| compound | symmetry | system | functional | remark | result | experiment |
|---|---|---|---|---|---|---|
| V2Pt3Zn | P4/mmm | (101) surface, 10.6 Å film | PET-OMat-S (machine-learned potential) | - | surface energy 2.1 J/m^2 | - |
| CsHgFCl2 | P21/m | (010) surface, 4.5 Å film | HSE06 | doubtful: the cells may differ in a second way, such as a distortion that only some of them made, so their differences needn't come from the stated change | calculated E_g (direct) 4.954 eV | - |
| tetragonal RbTl4AgO2S | P4/mmm | - | PBEsol | - | volume 28 Å^3/atom | - |
| monoclinic Mg5YAg6 | P2/m | (001) surface plane, 21.3 Å thick | optB86b-vdW | doubtful: it includes the strain energy of another functional's geometry | surface energy 1.0 J/m^2 | - |
| ZrO2 | P4/nbm | - | r2SCAN | - | volume 11 Å^3/atom | ZrO2 (P21/c): volume = 11.88 Å³/atom (diffraction) |
| rhombohedral Nb2Mn3Pt | R-3m | Pd replacing Pt, 1 out of 4 | r2SCAN+rVV10 | - | electronic density of states near the Fermi level (within about 0.4 eV) 0.925 states/eV per atom | - |
| orthorhombic BaCuGa2 | Cmcm | (001) surface plane, 14.2 Å thick | HSE06 | - | vacuum work function 3.1 eV | - |
| orthorhombic lanthanum gallate | - | - | B3PW91 | - | calculated maximum gap around the Fermi energy 5.715 eV; calculated E_LUMO − E_HOMO 5.715 eV | band gap = 4.4 eV |